{"compound": "cubic CsPCl6", "space_group": "F-43m", "method": "SCAN", "mean atomic volume [Å3/atom]": 32.6}
{"compound": "Zn3Se2Te", "space_group": "I-4m2", "system": "+3% uniaxial strain along [100]", "method": "Stillinger-Weber (force field)", "mean atomic volume [Å3/atom]": 25.0}
{"compound": "TaTi", "space_group": "P4/nmm", "system": "+3% biaxial strain in the (100) plane", "method": "SCAN", "mean atomic volume [Å3/atom]": 17.7}
{"compound": "tetragonal PbSnO3", "space_group": "I4/mcm", "experiment": "PbSnO3 (Fd-3m): volume = 15.39 Å³/atom (diffraction)", "method": "HSE", "mean atomic volume [Å3/atom]": 13.4}
{"compound": "KBi2NbSe6", "space_group": "C2/m", "method": "SevenNet-l3i5 (machine-learned potential)", "mean atomic volume [Å3/atom]": 31.3}
{"compound": "tetragonal LaCuSb2O7Cl", "space_group": "P4/mmm", "method": "SevenNet-l3i5 (machine-learned potential)", "mean atomic volume [Å3/atom]": 15.1}
{"compound": "tetragonal Ag4Y3SbO4S4", "space_group": "I4mm", "method": "GGA-PBEsol", "mean atomic volume [Å3/atom]": 16.4}
{"compound": "orthorhombic Zr2Cr2CN3", "space_group": "Imm2", "system": "ferromagnetic (001) planes stacked antiferromagnetically", "method": "GGA-PBEsol", "mean atomic volume [Å3/atom]": 10.4}
{"compound": "InAlN2", "space_group": "Pca21", "method": "LDA", "mean atomic volume [Å3/atom]": 12.4}
{"compound": "monoclinic H4MnO2Cl2", "space_group": "C2/m", "system": "-3% uniaxial strain parallel to [001]", "experiment": "unstrained H4MnO2Cl2 (C2/m): volume = 13.22 Å³/atom (diffraction)", "method": "r²SCAN", "remark": "not the ground state", "mean atomic volume [Å3/atom]": 12.7}
{"compound": "tetragonal Ti5Ni3", "space_group": "P4/mmm", "system": "biaxially strained by +1.2% in the (001) plane", "method": "SevenNet-0 (machine-learned potential)", "mean atomic volume [Å3/atom]": 14.2}
{"compound": "monoclinic GeSi5", "space_group": "P2/c", "system": "biaxially strained by +1% in the (001) plane", "method": "BEEF-vdW", "mean atomic volume [Å3/atom]": 21.2}
{"compound": "TaIr2In", "space_group": "P4/mmm", "method": "r²SCAN", "mean atomic volume [Å3/atom]": 16.7}
{"compound": "Zr3TiO8", "space_group": "I-42m", "method": "PET-MAD-S 1.6 (machine-learned potential)", "mean atomic volume [Å3/atom]": 11.1}
{"compound": "monoclinic Zn3N2", "space_group": "C2/m", "method": "r²SCAN", "mean atomic volume [Å3/atom]": 11.0}
{"compound": "orthorhombic CSe2", "space_group": "Pbcn", "method": "rVV10", "mean atomic volume [Å3/atom]": 28.6}
{"compound": "2H-CsNiF3", "system": "FM spin arrangement", "experiment": "CsNiF3 (P63/mmc): volume = 17.60 Å³/atom (diffraction)", "method": "GGA-PBEsol", "mean atomic volume [Å3/atom]": 17.2}
{"compound": "monoclinic Zn2MoO4", "space_group": "C2/c", "method": "GGA-PBEsol", "mean atomic volume [Å3/atom]": 13.1}
{"compound": "monoclinic In4GaAlAs6", "space_group": "Cm", "system": "biaxially strained by -0.8% in the (001) plane", "method": "PET-MAD-S 1.6+D3(BJ) (machine-learned potential)", "mean atomic volume [Å3/atom]": 25.8}
{"compound": "Heusler FeCo2Ga", "system": "P = 3 GPa", "experiment": "FeCo2Ga (Fm-3m) at ambient pressure: volume = 11.80 Å³/atom (diffraction)", "method": "BEEF-vdW", "mean atomic volume [Å3/atom]": 11.6}
{"compound": "monoclinic TiSnPtTe6", "space_group": "Cm", "system": "biaxially strained by -1.2% in the (010) plane", "method": "rev-vdW-DF2", "mean atomic volume [Å3/atom]": 27.9}
{"compound": "rhombohedral Pb4ZnSeTe4", "space_group": "R3m", "method": "SevenNet-l3i5 (machine-learned potential)", "mean atomic volume [Å3/atom]": 41.2}
{"compound": "YSc2Ge4", "space_group": "Immm", "method": "r²SCAN", "mean atomic volume [Å3/atom]": 20.0}
{"compound": "SnRhF6", "space_group": "R-3", "method": "r²SCAN", "mean atomic volume [Å3/atom]": 14.3}
{"compound": "Al2W2O7", "space_group": "C2/m", "system": "at 5 GPa", "method": "r2SCAN+SOC", "mean atomic volume [Å3/atom]": 10.8}
{"compound": "tetragonal HgCdSeTe", "space_group": "P-4m2", "method": "PET-OMat-S (machine-learned potential)", "mean atomic volume [Å3/atom]": 33.4}
{"compound": "tetragonal Ca3ScPt4", "space_group": "P4/mmm", "method": "GGA-PBEsol", "mean atomic volume [Å3/atom]": 19.5}
{"compound": "tetragonal Rb2CaMgSb2", "space_group": "P-4m2", "method": "PET-OMat-S+D3(BJ) (machine-learned potential)", "mean atomic volume [Å3/atom]": 36.0}
{"compound": "CuAlC4N4", "space_group": "P-43m", "method": "r²SCAN", "mean atomic volume [Å3/atom]": 19.7}
{"compound": "hcp Au", "space_group": "P63/mmc", "experiment": "volume = 17.77 Å³/atom (diffraction)", "method": "PET-OMat-S (machine-learned potential)", "mean atomic volume [Å3/atom]": 18.0}
{"compound": "tetragonal GaAl4As5", "space_group": "I-4m2", "system": "+1% uniaxial strain parallel to [110]", "method": "GFN1-xTB (tight binding)", "mean atomic volume [Å3/atom]": 22.2}
{"compound": "CuCdZn5O7", "space_group": "R3m", "method": "GGA-PBEsol", "mean atomic volume [Å3/atom]": 12.3}